We ran r2SCAN on Ti2NbN3 (Pmmm) and found that its lattice parameter a is 3.037 Å, its cell length b is 4.308 Å, its lattice parameter c is 9.137 Å, its density is 6.408 g/cm^3 and its average nearest-neighbor distance is 2.137 Å. We ran r2SCAN on HfZrNbN3 (P3m1) (+0.8% biaxial strain in the (0001) plane) and found that its lattice parameter a is 3.217 Å, its lattice parameter c is 7.714 Å, its density is 9.716 g/cm^3, its average nearest-neighbor distance is 2.234 Å, its shortest center-to-vertex distance in the Hf coordination polyhedron is 2.215 Å and its distance from hafnium to the furthest atom in its first coordination sphere is 2.258 Å. When ordered LiCl0.5Br0.5 (Amm2) is calculated with PBEsol, the lattice parameter a is 3.596 Å, the cell length b is 3.451 Å, the lattice parameter c is 12.56 Å, the density is 2.754 g/cm^3 and the average nearest-neighbor distance is 2.558 Å. When ordered Ga0.5Al0.5P0.25Sb0.75 (Pm) ((001) plane strained biaxially by +2.25%) is calculated with PBEsol, the lattice parameter a is 7.087 Å, the cell length b is 4.306 Å, the lattice parameter c is 7.190 Å, the density is 4.463 g/cm^3, the average nearest-neighbor distance is 2.539 Å and the shortest center-to-vertex distance in the Ga coordination polyhedron is 2.401 Å. We ran r2SCAN on ordered W0.5Mo1.5N (C2/m) ((010) plane strained biaxially by -2%) and found that its lattice parameter a is 9.011 Å, its cell length b is 4.298 Å, its lattice parameter c is 8.235 Å, its density is 11.70 g/cm^3, its average nearest-neighbor distance is 2.090 Å and its shortest center-to-vertex distance in the N coordination polyhedron is 2.070 Å. We ran PBEsol on Ti4CN (I-4m2) ((001) plane strained biaxially by -0.5%) and found that its lattice parameter a is 4.137 Å, its lattice parameter c is 8.826 Å, its density is 4.782 g/cm^3, its average nearest-neighbor distance is 2.060 Å, its shortest center-to-vertex distance in the Ti coordination polyhedron is 2.049 Å and its distance from titanium to the furthest atom in its first coordination sphere is 2.074 Å. When Ge2Si (P-3m1) is calculated with PBEsol, the lattice parameter a is 3.960 Å, the lattice parameter c is 9.689 Å, the density is 4.374 g/cm^3 and the average nearest-neighbor distance is 2.402 Å. We ran LDA on La2AlRuO6 (P4/mmm) and found that its lattice parameter a is 3.824 Å, its lattice parameter c is 7.634 Å, its density is 7.464 g/cm^3 and its average nearest-neighbor distance is 2.042 Å. We ran PBEsol on Ti2HfCN2 (P3m1) ((0001) plane strained biaxially by +2.4%) and found that its lattice parameter a is 3.156 Å, its lattice parameter c is 7.376 Å, its density is 8.200 g/cm^3, its average nearest-neighbor distance is 2.178 Å, its shortest center-to-vertex distance in the C coordination polyhedron is 2.188 Å and its distance from carbon to the furthest atom in its first coordination sphere is 2.234 Å. We ran PBEsol on NaLiAl2O4 (C2/m) and found that its lattice parameter a is 10.22 Å, its cell length b is 2.842 Å, its lattice parameter c is 4.934 Å, its density is 3.468 g/cm^3, its average nearest-neighbor distance is 1.988 Å and its cell angle beta (conventional cell) is 98.96 degrees. When In4Ga3P7 (R3m) is calculated with PBE, the lattice parameter a is 4.076 Å, the lattice parameter c is 70.15 Å, the density is 4.369 g/cm^3 and the average nearest-neighbor distance is 2.459 Å. When ordered LaCl1.5Br1.5 (Pm) is calculated with PBEsol, the lattice parameter a is 7.470 Å, the cell length b is 4.376 Å, the lattice parameter c is 7.734 Å, the density is 4.647 g/cm^3, the average nearest-neighbor distance is 2.968 Å and the cell angle beta (conventional cell) is 118.1 degrees. When ordered WTiSe0.5S0.5Te3 (Pm) ((001) plane strained biaxially by -0.75%) is calculated with rev-vdW-DF2, the lattice parameter a is 6.065 Å, the cell length b is 3.492 Å, the lattice parameter c is 13.94 Å, the density is 7.540 g/cm^3, the average nearest-neighbor distance is 2.611 Å and the shortest center-to-vertex distance in the Te coordination polyhedron is 2.729 Å. We ran PBE+D3(BJ) on TiMoSe4 (Pmma) and found that its lattice parameter a is 12.42 Å, its cell length b is 3.329 Å, its lattice parameter c is 5.861 Å, its density is 6.298 g/cm^3, its average nearest-neighbor distance is 2.529 Å and its shortest center-to-vertex distance in the Ti coordination polyhedron is 2.530 Å. We ran PBE on D019 Mg0.75Cd0.25 and found that its lattice parameter a is 6.312 Å, its lattice parameter c is 5.066 Å, its density is 3.521 g/cm^3 and its average nearest-neighbor distance is 3.112 Å. When it is measured, a = 6.31 Å (hP8). When monoclinic lithium metazirconate is calculated with PBEsol, the lattice parameter a is 5.332 Å, the cell length b is 9.021 Å, the lattice parameter c is 5.366 Å, the density is 4.239 g/cm^3, the average nearest-neighbor distance is 2.077 Å and the cell angle beta (conventional cell) is 111.6 degrees. In the lab, Li2ZrO3 (C2/c) shows a = 5.427, b = 9.031, c = 5.423 Å (powder X-ray diffraction, on the paper's own axes) and a density of 4150 kg/m³ (298 K, theoretical density).